Calculated properties

FeCo2Ge in Fm-3m / DFT (PBEsol) / cell parameter a 5.646 angstrom / D$_{calc}$ 9.091 g/cm^3 / mean nearest-neighbor separation 2.445 angstrom / avg. distance from Ge to its 8 NNs 2.445 angstrom [measured: a = 5.743 Å (powder X-ray diffraction)]
O$_{6}$SbScSr$_{2}$ in I4/m, point defect La$_{Sr}$, 1 in every 8 substituted / DFT (r2SCAN) / cell parameter a 5.680 angstrom / c 8.180 angstrom / average distance from the dopant site to its 12 nearest neighbors 2.812 angstrom / lattice volume change on a per-atom basis 1.295 %
Cs$_{3}$I$_{6}$La in P4$_{2}$/m, point defect Se$_{I}$ (5-fold site), 1 in every 24 substituted / hybrid DFT (HSE06) / cell parameter a 10.79 angstrom / c 8.993 angstrom / d$_{avg}$ (doped site to nearest atom) 2.920 angstrom / lattice volume change on a per-atom basis 0.830 %
Au$_{2}$SnTi in P4/mmm / DFT (r2SCAN) / cell parameter a 4.146 angstrom / c 4.245 angstrom
BaPtZn in P6$_{3}$/mmc, point defect Al$_{Zn}$, 6.25% Al-doped / DFT (r2SCAN) / cell parameter a 4.420 angstrom / c 18.56 angstrom / average distance from the dopant site to its 3 nearest neighbors 2.471 angstrom / lattice volume change on a per-atom basis 0.395 %
ordered Cd$_{0.2}$Hg$_{0.8}$Te in I$\bar{4}$m2, point defect In$_{Hg}$ (site 2 of 2), 12.5% In-doped / DFT (PBEsol) / cell parameter a 4.636 angstrom / c 32.62 angstrom / average distance from the dopant site to its 4 nearest neighbors 2.855 angstrom / lattice volume change on a per-atom basis 1.438 %
Ni$_{2}$Si in Pnma, point defect Cu$_{Ni}$ (site 1 of 2), 1 in every 16 substituted / DFT (r2SCAN) / cell parameter a 4.923 angstrom / unit cell dimension b 3.727 angstrom / c 7.016 angstrom / average distance from the dopant site to its 13 nearest neighbors 2.539 angstrom / lattice volume change on a per-atom basis 0.536 %
CoRuSi$_{3}$W in Pmm2 / DFT (r2SCAN) / cell parameter a 3.877 angstrom / unit cell dimension b 3.943 angstrom / c 5.730 angstrom / D$_{calc}$ 8.117 g/cm^3 / mean nearest-neighbor separation 2.384 angstrom / avg. distance from Co to its 8 NNs 2.372 angstrom
KNa2AsI6 in R3, Ge substituting for As, 1 in 4 / DFT (r2SCAN) / cell parameter a 7.965 angstrom / c 21.80 angstrom / average distance from the dopant site to its 6 nearest neighbors 2.906 angstrom / lattice volume change on a per-atom basis -0.050 %
AsClSe, ultrathin sheet / DFT (PBEsol) / cell parameter a 3.692 angstrom / unit cell dimension b 6.411 angstrom / thickness between the outermost atoms 3.202 angstrom
wurtz-stannite AgCd$_{2}$GaS$_{4}$, point defect I$_{S}$ (site 1 of 3), 1 in every 16 substituted / DFT (r2SCAN) / cell parameter a 8.234 angstrom / unit cell dimension b 7.056 angstrom / c 6.719 angstrom / average distance from the dopant site to its 4 nearest neighbors 2.944 angstrom / lattice volume change on a per-atom basis 3.945 %
MgY$_{2}$ in P4/mmm, point defect La$_{Y}$ (13-fold site), 1 in every 16 substituted / DFT (r2SCAN) / cell parameter a 3.743 angstrom / c 12.80 angstrom / average distance from the dopant site to its 13 nearest neighbors 3.614 angstrom / lattice volume change on a per-atom basis 0.412 %
In$_{3}$Mg$_{2}$Ni$_{3}$ in P6$_{3}$/mcm / DFT (r2SCAN) / cell parameter a 7.495 angstrom / c 5.470 angstrom
CoPb$_{3}$Zr$_{5}$ in P6$_{3}$/mcm, point defect Au$_{Co}$, 1 in every 4 substituted / DFT (PBEsol) / cell parameter a 8.703 angstrom / c 5.862 angstrom / average distance from the dopant site to its 6 nearest neighbors 2.779 angstrom / lattice volume change on a per-atom basis 1.070 %
HfCo6Si6 in P6/mmm / DFT (r2SCAN) / cell parameter a 4.849 angstrom / c 7.470 angstrom
Al$_{3}$Ta$_{5}$ in Cmmm, point defect In$_{Al}$ (next to 4 Al and 8 Ta), 1 in every 12 substituted / DFT (r2SCAN) / cell parameter a 8.598 angstrom / unit cell dimension b 8.729 angstrom / c 3.665 angstrom / average distance from the dopant site to its 12 nearest neighbors 2.944 angstrom / lattice volume change on a per-atom basis 1.048 %